- B8 AlAs: GFN1-xTB (tight binding) (remark: doubtful: it relaxed to a cell whose proportions differ from the given one's by over 8%) volume 16.8 Å³/atom [observed: AlAs (F-43m): volume 22.67 Å³/atom (diffraction)]
- WMoS4 [P-6m2]: rev-vdW-DF2 volume 17.9 Å³/atom
- SnCuAg2 [P3m1, no. 156]: SevenNet-0 (machine-learned potential) volume 18.7 Å³/atom
- PbKIClBr [Pmmm, no. 47]: PET-MAD-S 1.6 (machine-learned potential) volume 42.1 Å³/atom
- CoGe2 [P-3m1], at 4 GPa: DFT-PBEsol volume 13.7 Å³/atom
- CuAgCl2 [R-3m, no. 166]: GFN1-xTB (tight binding) volume 18.9 Å³/atom
- SnSrO2 [P4mm, no. 99]: optB88-vdW volume 18.0 Å³/atom
- ordered Sn0.25Ge0.125Si0.625 [Cm, no. 8]: DFT-PBE volume 24.3 Å³/atom
- AlB2-type ScB2, P = 3 GPa: MACE-MPA-0 (machine-learned potential) volume 9.9 Å³/atom [observed: ScB2 (P6/mmm) at ambient pressure: volume 10.08 Å³/atom (diffraction)]
- ordered CuIn0.5Ga0.5O2 [C2/m, no. 12], uniaxially strained by +1% along [001]: DFT (r2SCAN) volume 12.3 Å³/atom
- AgBiO2 [P4mm]: PBE+D3(BJ) volume 15.2 Å³/atom
- Au [Cmcm, no. 63]: PET-OMAD-S (machine-learned potential) (remark: doubtful) volume 17.0 Å³/atom [observed: Au (Fm-3m): volume 16.96 Å³/atom (diffraction)]